When In4Se3S in P3m1 is calculated with PBE+D3(BJ), the bulk modulus is 29 GPa.
We ran DFT-PBEsol on RbGeBrI2 in #8 and found that its lattice constant a is 8.463 Å, its lattice constant b is 8.280 Å, its lattice constant c is 5.546 Å, its density is 4.210 g/cm³, its mean distance to the nearest neighbour is 2.879 Å and its β of the conventional cell is 93.37 °.
When PbSnO2 in P4mm is calculated with rev-vdW-DF2, the shear modulus (Hill average) is 19.97 GPa, the Young's modulus (Hill average) is 50.66 GPa, the elastic constant C11 is 82.77 GPa, the elastic constant C12 is 75.36 GPa and the elastic constant C13 is 17.04 GPa.
When Al8P7As in #25 is calculated with DFT-PBE, the energy of formation is -0.61 eV per atom.
We ran LAK on Ge9Si7 in Cm and found that its calculated smallest direct gap is 1.064 eV.
We ran DFT-PBEsol on Ce2SnPbO6 in #146 ((0001) in-plane biaxial strain of +2%) and found that its volume is 16.6 Å³ per atom.
When MgZnSe2 in #160 is calculated with GW (G0W0@PBE), the calculated smallest direct gap is 2.854 eV.
When MgZn4O5 in I-4m2 (-2.25% uniaxial strain along [001]) is calculated with SevenNet-0 (machine-learned potential), the energy relative to the unstrained cell is 0.919 meV/atom and the uniaxial stress, positive in tension is -1.011 GPa.
We ran PBE+U on K2Ni2Nb4O13 in #12 and found that its net moment is 0.19 μB per atom.
When a sheet of Sn2NBr (+1.6% uniaxial strain in its plane, at right angles to a shortest lattice vector) is calculated with PET-OMAD-S+D3(BJ) (machine-learned potential), the energy relative to the unstrained cell is 0.874 meV/atom and the uniaxial stress, positive in tension is 0.818 N/m.
We ran HSE06@PBE on Ba2LaRuO6 in #2 (+2% uniaxial deformation along [100]) and found that its calculated band gap is 2.16 eV.
We ran DFT (LDA) on In2AlBi3 in #156 (remark: doubtful) and found that its density of states within about 0.2 eV of the Fermi level is 0.060 states/eV per atom.
We ran MACE-MPA-0 (machine-learned potential) on BaZrAl8 in #12 and found that its shear modulus (Hill average) is 27.03 GPa, its Young's modulus (Hill average) is 71.11 GPa, its Poisson's ratio (Hill average) is 0.315, its longitudinal speed of sound in a polycrystal is 5.311 km/s, its transverse speed of sound in a polycrystal is 2.757 km/s and its elastic Debye temperature is 334.3 K.
We ran DFT-PBEsol on a two-dimensional structure of Ta2SiS2 and found that its work function is 5.08 eV.
We ran DFT (LDA) on TaNbVN3 in #156 and found that its density of states within about 0.2 eV of the Fermi level is 0.131 states/eV per atom.
We ran MS2 on WMo in #65 (remark: doubtful: it includes the strain energy of another functional's geometry) and found that its energy of formation is 0.00 eV per atom.
When ScRuGa2 in Fm-3m is calculated with SevenNet-0 (machine-learned potential), the volume is 15.8 Å³ per atom.
We ran PBE0@PBE on CaBaZr2O6 in Amm2 and found that its calculated smallest direct gap is 6.186 eV.
When stannite-type Cu2MnSnS4 ((001) plane strained biaxially by +1.5%, remaining dimensions unchanged) is calculated with HSEsol, the largest spin moment on one atom is 4.203 μB. Experimentally, unstrained Cu2MnSnS4 (I-42m) has an ordered moment of 4.28 μB (single crystal, for Mn, 2 K, single-crystal neutron diffraction).
When NaS2 in #122 is calculated with r2SCAN+rVV10, the calculated band gap is 2.19 eV.
When Ti2GeO6 in #21 (+2.4% uniaxial deformation along [100]) is calculated with CHGNet 0.3.0 (machine-learned potential), the energy relative to the unstrained cell is 1.185 meV/atom and the uniaxial stress, positive in tension is 0.848 GPa.
We ran PBE+rVV10L on CdHgBe2S4 in #156 (+1.5% uniaxial deformation along [0001]) and found that its energy relative to the unstrained cell is 1.738 meV/atom and its uniaxial stress, positive in tension is 1.960 GPa.
We ran DFT-PBEsol on hexagonal WN in #187 (+1.2% uniaxial deformation along [1-100]) (remark: without LO-TO splitting) and found that its top optical phonon is 486 cm⁻¹.
We ran DFT-PBEsol on Sn3GeSi2N8 in #6 (remark: doubtful) and found that its hole mass (harmonic mean over directions) is 7.888 m_e.
When Mg2GeSiN4 in #7 is calculated with DFT (LDA), the hole mass (harmonic mean over directions) is 1.528 m_e, the shear modulus (Hill average) is 96.74 GPa and the Young's modulus (Hill average) is 245.6 GPa.
When B2 HgMn is calculated with MACE-MPA-0 (machine-learned potential), the volume is 18.3 Å³ per atom. Measurements on HgMn (Pm-3m) find a volume of 18.21 Å³/atom (diffraction).
We ran DFT-PBEsol on SnSi2 in #119 ((001) plane strained biaxially by -2.25%, remaining dimensions unchanged) and found that its energy relative to the unstrained cell is 13.31 meV/atom and its mean in-plane stress, positive in tension is -4.065 GPa.
When LiSnBi in F-43m is calculated with LDA (VWN), the density of states within about 0.2 eV of the Fermi level is 0.353 states/eV per atom and the mean Fermi velocity is 5.952 10⁵ m/s.
When MgSiP2 in #33 is calculated with DFT-PBEsol, the volume is 20.8 Å³ per atom. Measurements on MgSiP2 (I-42d) find a volume of 20.65 Å³/atom (diffraction).
We ran DFT-PBE on Ru2Co2NiSi10 in #160 (+0.75% uniaxial deformation along [0001]) and found that its lattice constant a is 3.798 Å, its lattice constant c is 49.91 Å, its density is 5.269 g/cm³, its mean distance to the nearest neighbour is 2.355 Å, its shortest distance from Ni to its first shell of neighbours is 2.340 Å and its longest distance from Ni to its first shell of neighbours is 2.382 Å.
When Cs2AgGaCl6 in #123 is calculated with DFT-PBEsol, the volume is 26.5 Å³ per atom.
We ran SevenNet-0 (machine-learned potential) on La2PtAuAl6 in #8 (at 1 GPa) and found that its volume is 20.6 Å³ per atom.